r2SCAN predicts that MnGa [P2_1, #4] has a shear modulus of 29 GPa and a Young's modulus of 77 GPa.

r2SCAN predicts that Zr6MnRu3Zn2O2 [R-3m] has a shear modulus of 83 GPa and a Young's modulus of 214 GPa.

r2SCAN+U gives Ca3MgFe4(CO3)10 [P1] a shear modulus of 17 GPa and a Young's modulus of 47 GPa.

r2SCAN predicts that Zr4Mo3Mn5 [P-6m2, #187] has a shear modulus of 64 GPa and a Young's modulus of 161 GPa.

r2SCAN predicts that Fe3Ni2Si3 [P6_3/mcm, #193] has a shear modulus of 86 GPa and a Young's modulus of 224 GPa.

r2SCAN gives ThMn3Au2 [P6/mmm, #191] a shear modulus of 48 GPa and a Young's modulus of 125 GPa.

r2SCAN predicts that Ti2RuOs [Fm-3m] has a shear modulus of 132 GPa and a Young's modulus of 337 GPa.

r2SCAN gives KLiMn5Cu2As5 [P4/nmm] a shear modulus of 20 GPa and a Young's modulus of 51 GPa.

r2SCAN predicts that ScTa2Os4IrB2 [P4/mbm, #127] has a shear modulus of 152 GPa and a Young's modulus of 389 GPa.

r2SCAN+U gives RbBaNiIrO6 [R-3m] a shear modulus of 42 GPa and a Young's modulus of 110 GPa.

r2SCAN gives orthorhombic barium lead oxide a shear modulus of 40 GPa and a Young's modulus of 108 GPa.

r2SCAN+U predicts that V4(BO4)(PO4) [F-43m, #216] has a shear modulus of 126 GPa and a Young's modulus of 315 GPa.

r2SCAN predicts that Mn4B [Pm-3m, #221] has a shear modulus of 78 GPa and a Young's modulus of 183 GPa.

r2SCAN gives MnRuCuAl2 [I4mm, #107] a shear modulus of 86 GPa and a Young's modulus of 215 GPa.

r2SCAN+rVV10 predicts that ZnSnBi2 [I-42d] has a shear modulus of 19 GPa and a Young's modulus of 49 GPa.

r2SCAN predicts that Tl2Ni2O7 [Fd-3m, #227] has a shear modulus of 99 GPa and a Young's modulus of 256 GPa.

r2SCAN predicts that LaMn6Te8 [Fm-3m] has a shear modulus of 25 GPa and a Young's modulus of 64 GPa.

r2SCAN gives LiAl2SiB6O13(OH)3 [Cm] a shear modulus of 159 GPa and a Young's modulus of 384 GPa.

r2SCAN+rVV10 gives KFeTe2 [I-42d, #122] a shear modulus of 6 GPa and a Young's modulus of 17 GPa.

r2SCAN+U predicts that Li9Fe6Cr(PO4)8 [Pm, #6] has a shear modulus of 53 GPa and a Young's modulus of 134 GPa.

r2SCAN+U gives MnFe6In3GaTiO18 [P3] a shear modulus of 79 GPa and a Young's modulus of 208 GPa.

r2SCAN gives Cs5InTe3 [P1] a shear modulus of 5 GPa and a Young's modulus of 12 GPa.

r2SCAN+rVV10 gives Mn3Te2Cl4 [Pnnm, #58] a shear modulus of 18 GPa and a Young's modulus of 48 GPa.

r2SCAN predicts that Tl6Ba6Hf4IrTa7O36 [P3m1] has a shear modulus of 108 GPa and a Young's modulus of 271 GPa.

r2SCAN gives Y2ScH6 [Immm, #71] a shear modulus of 61 GPa and a Young's modulus of 149 GPa.

r2SCAN predicts that Sr3Ca5Mn8O24 [Pmc2_1, #26] has a shear modulus of 115 GPa and a Young's modulus of 288 GPa.

r2SCAN gives AgInI4 [I-4, #82] a shear modulus of 4.2 GPa and a Young's modulus of 10.5 GPa.

r2SCAN+U gives Fe3In2O6 [P-1, #2] a shear modulus of 53 GPa and a Young's modulus of 137 GPa.

r2SCAN+rVV10 gives Be(NO3)F [R3, #146] a shear modulus of 5.7 GPa and a Young's modulus of 13.8 GPa.

r2SCAN+U gives Mg2FeOsO6 [R3, #146] a shear modulus of 90 GPa and a Young's modulus of 233 GPa.

r2SCAN gives Ti5Si3 (pentatitanium trisilicide) [I4/mcm, #140] a shear modulus of 92.2 GPa and a Young's modulus of 227 GPa. Experiment gives Ti5Si3 (P63/mcm) a shear modulus of 96 GPa (single crystal, Hill average of elastic constants measured by resonance) and a Young's modulus of 235 GPa (polycrystal, nanoindentation at 50 mN).

r2SCAN gives CsK4BaMg8Ga8(NO)F48·2H2O [P1] a shear modulus of 34 GPa and a Young's modulus of 84 GPa.